Calculated properties

When CIn2O (space group P-4m2, #115) is calculated with r²SCAN, the ρ_calc is 6.561 g/cm3, the average nearest-neighbor distance ⟨d_NN⟩ is 2.185 Å, the unit-cell parameter a is 3.741 Å, the unit-cell parameter c is 4.660 Å and the In-site bond length averaged over the 4 nearest neighbours is 2.204 Å.
We ran PBEsol on lanthanum iron aluminum oxide (La2FeAlO6) (space group I4/m, #87) (+3% biaxial (001) strain at constant perpendicular cell length) (remark: not the ground state) and found that its min. optical phonon freq. at Γ (imag. as negative) is -100.2 cm-1.
When lutetium zirconium nitride (LuZrN2) (space group R-3m, #166) is calculated with MACE-MPA-0 (machine-learned potential), the Hill-averaged shear modulus G_H is 161.6 GPa, the E_Hill is 387.0 GPa, the C11 is 430.0 GPa, the C12 is 105.8 GPa, the C13 is 106.8 GPa and the C33 is 421.7 GPa.
We ran LDA on Co4PtNi intermetallic (space group P6/mmm, #191) (at 3 GPa) and found that its net magnetization is 1.31 Bohr magnetons per atom.
When MgMn3SeTe3 (space group C2, #5) is calculated with HSE06, the net magnetization is 0.00 Bohr magnetons per atom.
We ran PBEsol on barium calcium copper phosphide (BaCaCu2P2) (space group P-3m1, #164) and found that its mean density of states in a window of roughly ±0.2 eV centred on E_F is 0.212 states/eV per atom, its Hill-averaged shear modulus G_H is 45.53 GPa, its E_Hill is 113.3 GPa, its C11 is 154.8 GPa, its C12 is 36.66 GPa and its C13 is 50.04 GPa.
We ran HSE06 on SrAg2Au intermetallic (space group R3m, #160) and found that its calculated band gap E_g is 0.00 eV.
When Ti3Si3Mo2Ru4 (space group I4/mmm) is calculated with r²SCAN, the V/N is 13.7 Å³/atom.
We ran HISS on VNb intermetallic (space group Cmmm, #65) and found that its mean density of states in a window of roughly ±0.2 eV centred on E_F is 0.991 states/eV per atom and its average Fermi velocity is 5.240 10⁵ m/s.
When ZrTi5Zn2In4 intermetallic (space group I4mm, #107) is calculated with LDA (remark: doubtful: it includes the strain energy of another functional's geometry), the formation enthalpy is -0.24 eV per atom.
We ran PBEsol+DMFT on tantalum niobium carbide (TaNb2C2) (space group Immm, #71) and found that its calculated band gap E_g is 0.00 eV.
We ran PBEsol on FNa3Te (space group Pm-3m, #221) (under uniaxial strain of +1.2% in the [111] direction) and found that its calculated band gap E_g is 2.16 eV.
When Pt9MgAl2 intermetallic (space group P-3m1, #164) is calculated with PET-OMat-S (machine-learned potential), the V/N is 15.2 Å³/atom.
We ran PBEsol on TaW2Cr intermetallic (space group Imm2, #44) and found that its K_0 is 276 GPa.
As measured, AlCOSc (R-3m) has a volume of 11.55 Å³/atom (293 K, diffraction). When AlCOSc (space group R-3m, #166) is calculated with HSE06, the V/N is 11.6 Å³/atom.
When Sr2TiPbO6 (space group C2/m) is calculated with SOGGA, the electron effective mass m* is 0.39 m₀.
When TiNb2Al9 intermetallic (space group Fmmm, #69) (at 10 GPa) is calculated with PET-OMat-S (machine-learned potential) (remark: without LO-TO splitting), the highest Γ-point phonon frequency is 418 cm-1.
When lanthanum platinum palladium phosphide (La2PtPdP2) (space group P-6m2, #187) is calculated with HSE06, the K_0 is 117 GPa.
When CSi3 (space group C2/m, #12) is calculated with GFN1-xTB (tight binding), the min. optical phonon freq. at Γ (imag. as negative) is 93.62 cm-1.
When BaYZn2Ge2 (space group P-3m1) is calculated with r²SCAN (remark: doubtful), the ρ × λ parallel to the c axis is 43.55 10⁻¹⁶ Ω m².
We ran PBEsol on Cl5Cs2GeI (space group I4mm, #107) and found that its calculated minimum direct band gap is 1.065 eV.
We ran optB86b-vdW on ordered Si0.25Ge0.75 (space group R3m, #160) and found that its formation enthalpy is 0.02 eV per atom.
When manganese copper fluoride (MnCuF6) (space group R-3, #148) is calculated with r²SCAN (remark: not the ground state; without LO-TO splitting), the highest Γ-point phonon frequency is 607 cm-1.
We ran HSE12 on titanium oxide (TiO) (space group P-62m, #189) (+3% (0001) biaxial strain) (remark: without LO-TO splitting) and found that its highest Γ-point phonon frequency is 566 cm-1.